Calculated properties

When C11H16O2 (space group P21) is calculated with r2SCAN+rVV10, the cell volume per atom is 8.1 Å³/atom. We ran r2SCAN+rVV10 on C$_{4}$H$_{14}$N$_{16}$O$_{2}$ (space group #2) and found that its cell volume per atom is 8.6 Å³/atom. We ran r2SCAN+rVV10 on C$_{8}$H$_{4}$N$_{4}$S$_{2}$ (space group #14) and found that its cell volume per atom is 11.6 Å³/atom. As measured, it has a volume of 12.11 Å³/atom (163 K, diffraction). When SrTiIrO$_{6}$ (space group #149) is calculated with r2SCAN, the cell volume per atom is 13.8 Å³/atom. When Sr2Pt4ZnAs3 (space group P-4m2) is calculated with r2SCAN, the cell volume per atom is 19.8 Å³/atom. We ran r2SCAN+rVV10 on C$_{15}$H$_{14}$O$_{4}$ (space group #2) and found that its cell volume per atom is 9.3 Å³/atom. We ran r2SCAN on Sr2AuSi3 (space group Fmmm) and found that its cell volume per atom is 23.6 Å³/atom. When Cs$_{2}$SrTiCl$_{6}$ (space group #225) is calculated with r2SCAN+U+rVV10, the cell volume per atom is 30.7 Å³/atom. When CsNdHgSe$_{3}$ (space group #63) is calculated with r2SCAN+rVV10, the cell volume per atom is 32.1 Å³/atom. Measurements on it find a volume of 31.80 Å³/atom (153 K, diffraction). When Ca$_{3}$PtCu (space group #59) is calculated with r2SCAN, the cell volume per atom is 25.7 Å³/atom. We ran r2SCAN+rVV10 on Fr$_{2}$AuSbCl$_{6}$ (space group #225) and found that its cell volume per atom is 30.2 Å³/atom. We ran r2SCAN on NbFe$_{4}$Co (space group #216) and found that its cell volume per atom is 12.6 Å³/atom.